Calculated properties

formula & symmetry & case & method & remark & result & observed \\
\hline
ordered Mg0.5Cd0.5Al2O4 & F-43m & - & PBEsol & doubtful & hole eff. mass (directional harmonic avg.) 1.067 m0 & - \\
Bi2Mg2Li3 & C2/m & - & PBEsol & - & average Mg-site bond length (5 nearest neighbors) 3.094 Å & - \\
wurtzite LiF & P63mc & at 6 GPa & SevenNet-l3i5 (machine-learned potential) & - & H − HB1 53.43 meV per atom & - \\
NiCoTiSi6 & P3m1 & +1% uniaxial deformation along [1-100] & AM05 & doubtful: the average over energy may be far from the value at the Fermi level itself, and can even change the other way & D(E) averaged from about 0.2 eV below to about 0.2 eV above EF 0.254 states/eV per atom & - \\
Fe2GeS4 & Fd-3m & +1.6% biaxial strain in the (001) plane & PET-OMat-S (machine-learned potential) & - & volume 16.9 Å^3/atom & - \\
HfNb5N6 & C2/m & -3.6% uniaxial strain along [100] & RPBE & - & D(E) averaged from about 0.4 eV below to about 0.4 eV above EF 0.340 states/eV per atom & - \\
AgLiF2 & I-42d & - & PBE+D3(BJ) & doubtful: it includes the strain energy of another functional's geometry & E_f -1.92 eV atom⁻¹ & - \\
orthorhombic zinc silicon nitride & Pna21 & -0.75% uniaxial deformation along [100] & PBE & - & hole eff. mass (directional harmonic avg.) 1.202 m0 & - \\
Hg2STe & R3m & - & Stillinger-Weber (force field) & - & arithmetic mean of the Voigt and Reuss shear moduli 16.15 GPa; VRH Young's modulus 43.81 GPa; C11 70.65 GPa; C12 39.46 GPa; C13 38.98 GPa; C33 82.77 GPa & - \\
Bi3SbS6 & R3m & - & SCAN & doubtful: it includes the strain energy of another functional's geometry & E_f -0.27 eV atom⁻¹ & - \\
NbScAs2 & P-6m2 & under 2.5 GPa & SevenNet-0+D3(BJ) (machine-learned potential) & - & volume 18.2 Å^3/atom & - \\
γ-TeO2 & P212121 & -0.75% biaxial strain in the (001) plane & HSE06@PBE & - & theoretical direct gap Eg,dir 4.374 eV & unstrained TeO2 (alpha-TeO2 (paratellurite), P41212): smallest direct gap 3.79 eV (powder, diffuse reflectance spectroscopy) \\
Sn2Au3Ni3 & R-3m & biaxially strained by +2% in the (10-10) plane & r2SCAN & - & D(E) averaged from about 0.2 eV below to about 0.2 eV above EF 0.434 states/eV per atom; strain energy Es 2.203 meV per atom; average of the two in-plane principal stresses (tension taken as positive) 1.500 GPa & - \\
Ni4CdGe & P-6m2 & - & PBEsol & - & lattice parameter along the a axis 4.112 Å; c-axis length 5.040 Å; ρ_calc 9.447 g/cc; mean distance to the closest neighbouring atom 2.401 Å & - \\
pyrargyrite (silver orthothioantimonite) & R3c & under 2 GPa & r2SCAN & - & CBM effective mass 0.42 m0 & - \\
Al2Cu5Ag & R-3m & - & PET-OMat-S (machine-learned potential) & - & volume 13.2 Å^3/atom & - \\